Computed values

With hybrid DFT (HSE06), we obtain for a (100)-oriented surface of Sr₂Cu₂CoO₂S₂ (I4/mmm, no. 139) (5.7 Å thin film) (remark: doubtful) an ionization energy of 3.9 eV.
Calculations on a neutral Mg interstitial in Ca3Mg7Ag4 (C2/m) (42-atom cell) with DFT (PBEsol) yield a density of electronic states g(E) within roughly 0.4 eV on either side of the Fermi level of 0.526 states/eV per atom.
With WC, we obtain for a (110)-oriented surface of MnP-type PtGe (9.4 Å thin film) a theoretical electronic band gap of 0.0 eV. In the lab, bulk PtGe (Pnma) shows a band gap of 0 eV (a metal, no gap).
With DFT (PBEsol), we obtain for a W_{Ti} center (site 1 of 3) in ordered Hf₀.₅Ti₁.₅CAs (P3m1, no. 156) (1 out of 12) a density of electronic states g(E) within roughly 0.4 eV on either side of the Fermi level of 0.501 states/eV per atom.
Calculations on a Ca_{Sn} center in α-Sn (1 out of 32) with SOGGA yield a density of electronic states g(E) within roughly 0.4 eV on either side of the Fermi level of 0.241 states/eV per atom.
With hybrid DFT (HSE06), we obtain for Ba₃ScNb₂O₉ (P3̄m1, no. 164) a density of electronic states g(E) within roughly 0.4 eV on either side of the Fermi level of 0.195 states/eV per atom.
Calculations on ordered Hf₀.₅Zr₁.₅Fe₂Cu (P1, no. 1) with DFT (r2SCAN) yield an average nearest-neighbor distance around Hf (CN = 15) of 2.965 Å.
Calculations on a Sb_{Ti} center in ordered Hf₀.₈Ti₀.₂S₂ (P3̄m1, no. 164) (1 out of 4) with HSE06+D3(BJ) yield a theoretical largest energy gap near the Fermi level of 0.351 eV and a theoretical HOMO-LUMO gap of 0.000 eV.
With DFT (PBEsol), we obtain for Sn substituting for Nb in KNaEuNbO5 (P4/nmm) (1 in 4) a cell length a of 5.636 Å, a lattice parameter c of 8.303 Å, an average distance from the dopant site to its 5 nearest neighbors of 2.016 Å and an atomic volume change ΔΩ/Ω_0 of 0.529 %.
With DFT (r2SCAN), we obtain for a sheet of Bi2STeI2 (remark: doubtful) an electron affinity χ of 4.7 eV.
Calculations on a freestanding sheet of TaWS₃Se (Cm, no. 8) (number of layers: 3) with rVV10 (remark: doubtful) yield a work function Φ of 6.0 eV.
Calculations on a (010)-oriented surface of Cu₂GeSSe₂ (Imm2, no. 44) (11.5 Å thin film) with DFT (r2SCAN) yield a density of electronic states g(E) within roughly 0.2 eV on either side of the Fermi level of 0.158 states/eV per atom.
With hybrid DFT (HSE06), we obtain for a neutral V_{F} center (4-fold site) in CsLaPbF₆ (P3, no. 143) (supercell of 27 atoms) a theoretical largest energy gap near the Fermi level of 3.962 eV, a theoretical HOMO-LUMO gap of 1.359 eV, a net magnetic moment of the simulation cell (spin only) of 1 Bohr magnetons and a highest spin magnetic moment among all atomic sites of 0.115 Bohr magnetons.
With PET-OMat-S (machine-learned potential), we obtain for a Ge_{Sn} center in MoRh₆Sn (P4/mmm, no. 123) (1 out of 4) a substitution energy E_sub of 0.1 eV.
With vdW-DF3-opt1, we obtain for a (100)-oriented surface of NbNi₂ (Cmcm, no. 63) (7.8 Å thin film) a work function Φ of 5.3 eV.
Calculations on a freestanding sheet of ordered GaTe₀.₅Se₀.₅ (C2/m, no. 12) (number of layers: 2) with r2SCAN+D3(BJ) yield a mean nearest-neighbour distance of 2.489 Å, a separation of the outermost nuclei along the surface normal of 13.40 Å and an average layer-to-layer distance of 8.376 Å.
With DFT (r2SCAN), we obtain for Na₂LiTlCl₆ (R3, no. 146) a cell length a of 6.667 Å and a lattice parameter c of 20.02 Å.
With DFT (r2SCAN), we obtain for a (110)-oriented surface of Ti₂FePt (P4/mmm, no. 123) (8.1 Å thin film) a work function Φ of 4.3 eV.
With SOGGA, we obtain for a W_{Ta} center in TiTa₂B₄ (Immm, no. 71) (1 out of 10) (remark: doubtful: it includes the strain energy of another functional's geometry) a substitution energy E_sub of 0.7 eV.
With DFT (PBEsol), we obtain for HgHfTiAg (Cmm2, no. 35) a Debye characteristic temperature from elastic data of 237.8 K.
Calculations on VGe₂ (P6₂22, no. 180) with DFT (PBEsol) yield a density of electronic states g(E) within roughly 0.4 eV on either side of the Fermi level of 0.528 states/eV per atom.
With hybrid DFT (HSE06), we obtain for a (010)-oriented surface of Li₂TlCl₃ (Immm, no. 71) (5.1 Å thin film) an ionization energy of 7.6 eV.
Calculations on an Al_{Ge} center (4-fold site) in Ca₂Cu₄PtGe₃ (C222, no. 21) (1 out of 9) with hybrid DFT (HSE06) yield a substitution energy E_sub of -0.7 eV.
With SCAN+rVV10, we obtain for a Pb_{Tl} center (site 1 of 2) in RbTl₂InBr₄ (P2/m, no. 10) (1 out of 8) (remark: doubtful: it includes the strain energy of another functional's geometry) a substitution energy E_sub of 1.5 eV.